[PBE0@PBE] Pb4SSe3 (space group Pmmm): computed maximum gap around the Fermi energy = 1.102 eV, computed HOMO-LUMO energy gap ΔEHL = 1.102 eV
[revPBE] KAuF4 (space group I4/mcm, #140) (remark: doubtful): computed maximum gap around the Fermi energy = 2.795 eV
[SCAN] Sn2GeSiO8 (space group Cmm2, #35): computed maximum gap around the Fermi energy = 2.052 eV, computed HOMO-LUMO energy gap ΔEHL = 2.052 eV
[r²SCAN+D3(BJ)-ATM] theta-Al2O3, neutral missing oxygen atom (site 2 of 3), 30-atom cell: computed maximum gap around the Fermi energy = 4.173 eV, computed HOMO-LUMO energy gap ΔEHL = 4.173 eV [experiment: undoped Al2O3 (θ, C2/m): band gap = 7.4 eV]
[MS2] Ba2PCl (space group R-3m, #166), neutral chlorine on the phosphorus site, 28-atom cell: computed maximum gap around the Fermi energy = 1.147 eV, computed HOMO-LUMO energy gap ΔEHL = 0.000 eV
[HSEsol] willemite-II Si3N4 (space group I-43d, #220), neutral missing silicon atom, 28-atom cell: computed maximum gap around the Fermi energy = 3.146 eV, computed HOMO-LUMO energy gap ΔEHL = 1.276 eV, net spin magnetisation per cell = 4 Bohr magnetons, highest spin magnetic moment among all atomic sites = 0.517 Bohr magnetons [experiment: undoped Si3N4 (amorphous): band gap = 4.8 eV (photoelectron spectroscopy)]
[DFT-HSE06] Ge2CO2 (space group I-4m2, #119), under -0.5% of biaxial strain in the (001) plane (on the ordered crystal's own axes): computed maximum gap around the Fermi energy = 2.822 eV, computed HOMO-LUMO energy gap ΔEHL = 2.822 eV
[TPSS] marcasite-type RuP2 (space group Pnnm): computed maximum gap around the Fermi energy = 0.482 eV, computed HOMO-LUMO energy gap ΔEHL = 0.482 eV [experiment: optical gap = 0.8 eV (300 K, direct)]
[DFT (LDA)] Y3InN4 (space group R-3m, #166), cadmium incorporated on the yttrium sublattice (site 1 of 2), 1 in 12: computed maximum gap around the Fermi energy = 1.043 eV, computed HOMO-LUMO energy gap ΔEHL = 0.000 eV
[PBE+D3] GaAl2PAs2 (space group Imm2, #44): computed maximum gap around the Fermi energy = 1.495 eV, computed HOMO-LUMO energy gap ΔEHL = 1.495 eV
[DFT-PBEsol] K2PdBr4 (space group P4/mmm), Se substituting for Br, 1 in 16: computed maximum gap around the Fermi energy = 0.503 eV, computed HOMO-LUMO energy gap ΔEHL = 0.078 eV [experiment: undoped K2PdBr4 (P4/mmm): optical gap = 1.82 eV (single crystal, 8 K, optical absorption)]
[B3LYP] SnGeO4 (space group Cmmm): computed maximum gap around the Fermi energy = 3.159 eV, computed HOMO-LUMO energy gap ΔEHL = 3.159 eV
[DFT-r2SCAN] zincblende SiGe (space group F-43m, #216), neutral missing silicon atom, 54-atom cell: computed maximum gap around the Fermi energy = 0.207 eV, computed HOMO-LUMO energy gap ΔEHL = 0.000 eV [experiment: Si0.5Ge0.5 (alloy, amorphous): optical gap = 1.43 eV (film, hydrogenated a-Si,Ge:H, about 50 at.% Ge, magnetron sputtered, Tauc plot)]
[DFT-PBEsol] InSb3Te6, sheet: computed maximum gap around the Fermi energy = 0.237 eV, computed HOMO-LUMO energy gap ΔEHL = 0.237 eV
[PBE0@PBE] AlN (space group F-43m), neutral Al vacancy, 54-atom cell: computed maximum gap around the Fermi energy = 1.843 eV, computed HOMO-LUMO energy gap ΔEHL = 1.040 eV, net spin magnetisation per cell = 2.999 Bohr magnetons, highest spin magnetic moment among all atomic sites = 0.225 Bohr magnetons [experiment: undoped AlN (zincblende, F-43m): band gap = 5.34 eV]
[HSE06@PBE] MgZn3O4 (space group Pm-3m, #221): computed maximum gap around the Fermi energy = 2.813 eV, computed HOMO-LUMO energy gap ΔEHL = 2.813 eV [experiment: MgZn3O4 (alloy, P63mc): band gap = 3.83 eV (film, optical absorption)]
[HSE06@PBE] Si7Ge5N16 (space group P1, #1), antimony incorporated on the germanium sublattice (site 1 of 5), 1 in 5: computed maximum gap around the Fermi energy = 2.369 eV, computed HOMO-LUMO energy gap ΔEHL = 1.046 eV, net spin magnetisation per cell = 0.994 Bohr magnetons, highest spin magnetic moment among all atomic sites = 0.192 Bohr magnetons
[vdW-DF-cx] WMoSe4 (space group P-6m2, #187), bismuth incorporated on the molybdenum sublattice, 1 in 4: computed maximum gap around the Fermi energy = 0.310 eV, computed HOMO-LUMO energy gap ΔEHL = 0.000 eV [experiment: Mo0.5W0.5Se2 (monolayer, P63/mmc): optical gap = 1.65 eV (monolayer, 12 K, photoluminescence)]
[DFT-PBEsol] ZrTiO4 (space group C2/m, #12), vanadium incorporated on the titanium sublattice, 1 in 6: computed maximum gap around the Fermi energy = 2.492 eV, computed HOMO-LUMO energy gap ΔEHL = 0.585 eV [experiment: undoped ZrTiO4 (alloy, Pbcn): band gap = 3.65 eV (diffuse reflectance at room temperature)]
[DFT-HSE06] Ge2Si5 (space group Imm2, #44): computed maximum gap around the Fermi energy = 1.036 eV, computed HOMO-LUMO energy gap ΔEHL = 1.036 eV
[DFT-r2SCAN] 2H-SiC (space group P63mc), B substituting for C, under +1.5% of biaxial strain in the (0001) plane, 1 in 18: computed maximum gap around the Fermi energy = 2.451 eV, computed HOMO-LUMO energy gap ΔEHL = 0.000 eV [experiment: undoped SiC (2H, P63mc): band gap = 3.3 eV]
[DFT-PBEsol] GeSi3 (space group R3m), Ga substituting for Ge, 1 in 7 (remark: doubtful: the k-points may have missed a band edge, or a crossing of bands): computed maximum gap around the Fermi energy = 0.343 eV, computed HOMO-LUMO energy gap ΔEHL = 0.000 eV
[DFT-r2SCAN] Sn3GeO8 (space group Cmmm, #65), neutral missing oxygen atom (site 1 of 3), 24-atom cell: computed maximum gap around the Fermi energy = 1.340 eV, computed HOMO-LUMO energy gap ΔEHL = 1.340 eV
[DFT-HSE06] K3Na3B2S6 (space group P-1, #2), neutral missing sulfur atom (site 2 of 3), 28-atom cell (remark: doubtful): computed maximum gap around the Fermi energy = 1.780 eV
[DFT-PBE] NiO (space group R-3m, #166) (remark: doubtful): computed maximum gap around the Fermi energy = 0.909 eV, computed HOMO-LUMO energy gap ΔEHL = 0.909 eV [experiment: band gap = 4.0 eV (powder, O K-edge x-ray emission and absorption)]
[DFT (LDA)] Sc2InAlN4 (space group Cm), Hf substituting for Sc (site 1 of 2), 25% Hf: computed maximum gap around the Fermi energy = 1.111 eV, computed HOMO-LUMO energy gap ΔEHL = 0.000 eV
[PBEsol0] Bi4S3Te3 (space group P-1, #2), neutral missing bismuth atom (site 1 of 2), 30-atom cell (remark: doubtful): computed maximum gap around the Fermi energy = 1.121 eV [experiment: undoped Bi2Te1.5S1.5 (alloy, R-3m): band gap = 0.2 eV (ARPES at 10-80 K)]
[DFT-PBE] Sc3InN4 (space group I4/mmm), neutral Sc vacancy (site 1 of 2), 32-atom cell (remark: doubtful: the moment doesn't fit the electron count, so bands are partly filled on this k-mesh): computed maximum gap around the Fermi energy = 0.861 eV, computed HOMO-LUMO energy gap ΔEHL = 0.000 eV
[DFT-PBE] Ge5SiN8 (space group I-4): computed maximum gap around the Fermi energy = 1.890 eV, computed HOMO-LUMO energy gap ΔEHL = 1.890 eV
[DFT-PBEsol] MgCdCl4, neutral missing magnesium atom in a sheet, 24-atom cell: computed maximum gap around the Fermi energy = 4.327 eV, computed HOMO-LUMO energy gap ΔEHL = 0.024 eV
[HSE06@PBE] Zn6SSe5 (space group P3m1, #156): computed maximum gap around the Fermi energy = 2.467 eV, computed HOMO-LUMO energy gap ΔEHL = 2.467 eV
[GLLB-SC] HfPN3 (space group Amm2, #38), arsenic incorporated on the phosphorus sublattice, 1 in 6: computed maximum gap around the Fermi energy = 2.236 eV, computed HOMO-LUMO energy gap ΔEHL = 2.236 eV